Computed values

At the PET-OMat-S (machine-learned potential) level, Sc4YAlN6 (space group Amm2) (remark: without LO-TO splitting) shows a maximum zone-center phonon frequency (no LO-TO splitting) of 641 cm⁻¹.
At the PBEsol level, TiCrSi4C6 (space group Pmm2) (remark: without LO-TO splitting) shows a maximum zone-center phonon frequency (no LO-TO splitting) of 870 cm⁻¹.
At the SevenNet-0 (machine-learned potential) level, cubic Fe3O4 (+3% uniaxial strain along [001], other dimensions held) (remark: without LO-TO splitting) shows a maximum zone-center phonon frequency (no LO-TO splitting) of 533 cm⁻¹. In the lab, unstrained Fe3O4 (cubic inverse spinel, Fd-3m) shows a highest zone-centre phonon of 668 cm⁻¹ (single crystal, Raman spectroscopy).
According to PBEsol, MgLa2Y (space group I-4m2) (remark: without LO-TO splitting) has a maximum zone-center phonon frequency (no LO-TO splitting) of 192 cm⁻¹.